{"formula": "γ-cesium lead iodide", "sg": "Pnma", "xc": "HSE06 hybrid DFT", "ΔE_f [eV per atom]": -1.1, "experimental value": "formation enthalpy = -1.117 eV/atom (solution calorimetry in DMSO)"}
{"formula": "cubic intermetallic TmPt3", "sg": "Pm-3m", "xc": "revPBE+D3", "volume [Å^3/atom]": 16, "experimental value": "volume = 16.48 Å³/atom (diffraction)"}
{"formula": "monoclinic TiS3 (titanium trisulfide)", "sg": "P2_1/m", "xc": "DFT (PBE)", "remark": "without LO-TO splitting", "highest Γ-point phonon frequency [cm-1]": 546, "experimental value": "highest zone-centre phonon = 559 cm⁻¹ (Ag diatomic S-S stretch, Raman)"}
{"formula": "C15 ScNi2", "xc": "rev-vdW-DF2", "volume [Å^3/atom]": 13, "experimental value": "volume = 13.72 Å³/atom (diffraction)"}
{"formula": "rock-salt CaSe", "sg": "Fm-3m", "xc": "DFT (PBEsol)", "bulk modulus [GPa]": 52, "experimental value": "bulk modulus = 51 GPa (equation of state)"}
{"formula": "monoclinic PbSiO3 (lead metasilicate)", "sg": "P2/c", "xc": "rVV10", "calculated energy band gap [eV]": 2.9}
{"formula": "orthorhombic Br1 Cu1 Se3", "sg": "Pmna", "xc": "r²SCAN+D4", "bulk modulus [GPa]": 24}
{"formula": "zircon-type holmium orthovanadate", "xc": "optB88-vdW", "bulk modulus [GPa]": 141, "experimental value": "bulk modulus = 143 GPa (powder, high-pressure X-ray diffraction in argon)"}